formula; space group; case; method; remark; average volume per atom [A^3/atom]; experimental value
Cd₂Mg₂S₃Se; Pmm2, no. 25; at 1 GPa; PBEsol; -; 24.0; -
CoPdAg₂In; P3m1, no. 156; +2.4% biaxial strain in the (0001) plane; PBEsol; -; 18.0; -
Ca₂AsPS₆; R3, no. 146; -; rVV10; -; 24.4; -
Sn₃SSe₃Te₂; P3m1, no. 156; -; BEEF-vdW; -; 30.6; -
iron monophosphide; I4₁md, no. 109; -; r²SCAN; doubtful; 11.9; FeP (Pna21): volume 11.65 Å³/atom (diffraction)
Ag₂HgGeTe₄; I-42m, no. 121; -; PBEsol; -; 31.3; -
TaV₂W₃C₃; P3m1, no. 156; -; PET-OMat-S (machine-learned potential); -; 12.3; -
OsPdBi; F-43m, no. 216; -; optB88-vdW; -; 21.4; -